Computed values

| compound | space group | case | functional | remark | result | observed |
|---|---|---|---|---|---|---|
| TlAu2Sb | P4/mmm | - | LDA | - | density of states within about 0.2 eV of the Fermi energy 0.420 states/eV per atom; average Fermi velocity 10.12 10⁵ m/s | - |
| Mg3RuPd2InGe2 | Amm2 | - | AM05 | - | density of states within about 0.2 eV of the Fermi energy 0.430 states/eV per atom | - |
| CoPdSn2 | P-3m1 | - | PBEsol | - | density of states within about 0.2 eV of the Fermi energy 0.569 states/eV per atom; average Fermi velocity 6.242 10⁵ m/s | - |
| NpRu2Si2 | I4/mmm | - | r2SCAN+SOC | - | density of states within about 0.2 eV of the Fermi energy 0.601 states/eV per atom; maximum spin magnetic moment on a single atom 3.498 μ_B; maximum magnitude of the site-projected orbital moment 1.539 μ_B | ordered moment 1.5 μB (for Np) |
| DyCuNiGe2 | I-4m2 | -4.5% uniaxial strain along [100] | PBEsol | - | density of states within about 0.2 eV of the Fermi energy 1.819 states/eV per atom; spin polarization ratio near the Fermi energy -73.13 %; maximum spin magnetic moment on a single atom 4.659 μ_B; E_strained − E_unstrained 10.49 meV per atom; uniaxial stress (tension positive) -5.385 GPa | - |
| CaPt3B | P4mm | - | TM | - | density of states within about 0.2 eV of the Fermi energy 0.342 states/eV per atom | - |
| Y4Ga3Sn | Pmm2 | - | LDA | - | density of states within about 0.2 eV of the Fermi energy 0.791 states/eV per atom | - |
| ZnSnBi2 | Pmmn | - | HSE06 | - | density of states within about 0.2 eV of the Fermi energy 0.382 states/eV per atom | - |
| V3Ta2Al | P4/mmm | - | HSE06 | - | density of states within about 0.2 eV of the Fermi energy 0.719 states/eV per atom | - |
| Ta2Ir2Zn | P4/mbm | - | SCAN | - | density of states within about 0.2 eV of the Fermi energy 0.477 states/eV per atom | - |
| Zr4Ru2NiGa | R-3m | +0.8% uniaxial strain along [0001] | PBEsol | - | density of states within about 0.2 eV of the Fermi energy 0.790 states/eV per atom; E_strained − E_unstrained 0.311 meV per atom; uniaxial stress (tension positive) 0.842 GPa | - |
| Ta3Ru2 | R-3m | - | MS-B86bl | - | density of states within about 0.2 eV of the Fermi energy 0.944 states/eV per atom | - |
| Cs2CrClBr5 | I4mm | +2.4% biaxial strain in the (001) plane | AM05 | - | density of states within about 0.2 eV of the Fermi energy 1.117 states/eV per atom; spin polarization ratio near the Fermi energy 71.80 %; maximum spin magnetic moment on a single atom 2.404 μ_B | - |
| RuCo2NiGe2 | P3m1 | - | HSE03 | - | density of states within about 0.2 eV of the Fermi energy 0.249 states/eV per atom; spin polarization ratio near the Fermi energy 33.05 %; maximum spin magnetic moment on a single atom 1.576 μ_B | - |
| TiFe3Cd2 | P4/mmm | - | r2SCAN | doubtful | density of states within about 0.2 eV of the Fermi energy 0.749 states/eV per atom; spin polarization ratio near the Fermi energy -46.97 %; maximum spin magnetic moment on a single atom 3.064 μ_B | - |
| Hf3Nb3Pt2 | Pmm2 | -1.5% uniaxial strain along [010] | HSE06 | - | density of states within about 0.2 eV of the Fermi energy 0.389 states/eV per atom; E_strained − E_unstrained 4.066 meV per atom; uniaxial stress (tension positive) -4.836 GPa | - |